compound; space group; case; theory; remark; result; measured
Sn2TeS6; P-31m, no. 162; -; DFT-LDA; doubtful: it includes the strain energy of another functional's geometry; E_form -0.4 eV/atom; -
C2H9N4S4P; Cc; -; rVV10; doubtful; reciprocal of the direction-averaged inverse hole effective mass 2.567 m0; -
Ru6AlSi; P4/mmm, no. 123; -; DFT (PBEsol); -; E_form 0.0 eV/atom; -
Pb7Se3Te4; R-3m, no. 166; -0.8% uniaxial strain along [0001]; GFN1-xTB (tight binding); -; "strain energy per atom 0.251 meV per atom; axial stress under uniaxial loading (tensile positive) -0.367 GPa"; -
C8H6N2S6; P2_1/c, no. 14; -; rVV10; -; average volume per atom 13 Å^3/atom; volume = 13.60 Å³/atom (150 K, diffraction)
cubic perovskite BaNbO3; Pm-3m; +2% biaxial strain in the (110) plane; r2SCAN meta-GGA; -; average volume per atom 14 Å^3/atom; unstrained BaNbO3 (Pm-3m): volume = 13.18 Å³/atom (diffraction)
C10HgMn2O10; P-1; -; rVV10; without LO-TO splitting; top zone-centre optical mode 2047 cm^-1; -
CePtSi; I4_1md, no. 109; at 1.5 GPa; rVV10+SOC; -; average volume per atom 21 Å^3/atom; -
MnPt3Ni4; P4/mmm, no. 123; -1% biaxial strain in the (001) plane; DFT-LDA; "not the ground state; doubtful"; "magnetocrystalline anisotropy K per atom (K > 0 for an easy axis) 0.138 meV per atom; E_MCA/V (easy axis positive) 1.849 MJ/m³; orbital magnetic moment μ_L of the most magnetic species 0.007 μ_B; strain energy per atom -4.074 meV per atom; mean biaxial stress (tension positive) 1.269 GPa"; -
In4AlPSb4; Imm2, no. 44; -; PET-OMAD-S (machine-learned potential); -; E_form -0.1 eV/atom; -
MnAgTl2Te4; I-42m, no. 121; -; r2SCAN meta-GGA; -; minimum optical phonon frequency ω_min at the Γ point (imaginary modes negative) -60.11 cm^-1; -
WRuNi2; I4/mmm, no. 139; -; r2SCAN meta-GGA; -; E_form 0.0 eV/atom; -
Y2S3; Fddd, no. 70; -1% biaxial strain in the (001) plane; DFT (PBEsol); -; average volume per atom 25 Å^3/atom; unstrained Y2S3 (P21/m): volume = 23.57 Å³/atom (293 K, diffraction)
K2LiAgBr2Cl2; Pmm2, no. 25; -; DFT (PBEsol); -; average volume per atom 27 Å^3/atom; -
C16H14IN3Te2; P1, no. 1; -; HSE06+D3(BJ); -; computed electronic band gap 2.8 eV; -
W4AlGeC2; P-6m2, no. 187; -; r2SCAN meta-GGA; -; "second-order elastic constant C33 373.9 GPa; second-order elastic constant C44 112.8 GPa; ν_VRH 0.315; v_L (polycrystal) 5.134 km s⁻¹; aggregate shear-wave velocity V_S 2.668 km s⁻¹; Debye temperature (elastic) 375.4 K"; -
Kr; P6_3/mmc, no. 194; +1% uniaxial strain along [1-100]; rVV10; -; minimum optical phonon frequency ω_min at the Γ point (imaginary modes negative) 26.06 cm^-1; -
SbSeBr; P3m1, no. 156; P3m1 order with 38% unlike pairs; rev-vdW-DF2; -; E_form -0.5 eV/atom; -
LiLu2FeO6; R-3, no. 148; spins up-up-down; HSE06 hybrid DFT; -; "largest single-site spin moment (m_max) 2.650 μ_B; energy relative to the FM-initialized state -4.498 meV per Fe atom"; -
TaCu5; P-62m, no. 189; -; HSE06 hybrid DFT; doubtful: it includes the strain energy of another functional's geometry; relative total energy (P4/mmm phase taken as zero) 49.30 meV per atom; -
As2SSe2; C2/m, no. 12; at 1 GPa; PET-OMAD-S+D3(BJ) (machine-learned potential); -; average volume per atom 20 Å^3/atom; -
SnSi5C2; Pmm2, no. 25; -; sX-LDA; -; electronic DOS in a window of about ±0.2 eV centered on the Fermi energy 0.235 states/eV per atom; -
Mg3Cd2Zn3O8; Cm, no. 8; at 12 GPa; HSE06@PBE; -; computed electronic band gap 2.1 eV; -
NaGaO2; R-3m, no. 166; -; optB88-vdW; doubtful; reciprocal of the direction-averaged inverse hole effective mass 1.313 m0; -